compound, space group, system, method, remark, result, measured
Cs2GeClBr3, Immm, -, GGA-PBEsol, -, calculated Eg^dir 1.174 eV, -
monoclinic C22F14, #14, -, HSE06+D3, -, lattice parameter a 15.45 Å; cell length b 4.528 Å; c 11.57 Å; volumetric mass density 2.177 g cm⁻³; average nearest-neighbor distance ⟨dNN⟩ 1.345 Å; conventional unit-cell parameter β 91.33 degrees, "a = 15.51, b = 4.49, c = 11.449 Å (single crystal, single-crystal diffraction, on the paper's own axes)"
triclinic C3H6N10O3, #1, P = 4 GPa, HSE06+D3(BJ), doubtful, effective mass of electrons 4.49 mₑ, -
rhombohedral Ta2W3Mo2, #166, +2% biaxial strain parallel to (0001), r²SCAN+SOC, -, density of states within about 0.2 eV of the Fermi energy 0.387 states/eV per atom, -
orthorhombic InGa2AlSb4, #42, -, HSE, -, median energy of optical transitions 3.755 eV, -
V7Fe, I4/mmm, -, HSE, -, formation energy 0.04 eV atom⁻¹, -
cubic Ag3TlHfS4, #215, -, BEEF-vdW, -, effective mass of electrons 0.52 mₑ, -
tetragonal LaCoSn6, #123, P = 1.5 GPa, r²SCAN, -, ΔV/V -2.280 %, -
orthorhombic Au2Cu3NiGa2, #38, keeping the Au2Cu3NiSn2 lattice, HSE, -, calculated E_gap 0.00 eV, -
monoclinic AuCl3, #14, P = 1.5 GPa, evGW0@r²SCAN, -, calculated Eg^dir 3.393 eV, -
rhombohedral SnCdS2, #166, P = 1.5 GPa, r²SCAN, -, calculated Eg^dir 0.937 eV, -
orthorhombic Zr2Zn3Al3, #47, +0.75% biaxial strain parallel to (100), LDA, -, density of states within about 0.2 eV of the Fermi energy 0.300 states/eV per atom, -
cubic Zn4P6N12S, #217, -4.5% uniaxial strain parallel to [111], HSE, -, effective mass of electrons 1.04 mₑ, -
monoclinic Fe2CoMn3, #10, P = 4 GPa, HSE12s, -, net magnetic moment μ 0.00 μB per atom, -
tetragonal NbCu3, #139, -, GGA-PBEsol, -, volume 13.0 Å³/atom, -
triclinic C6H22Br4N2Sn, #2, -, rVV10, -, volume 11.4 Å³/atom, -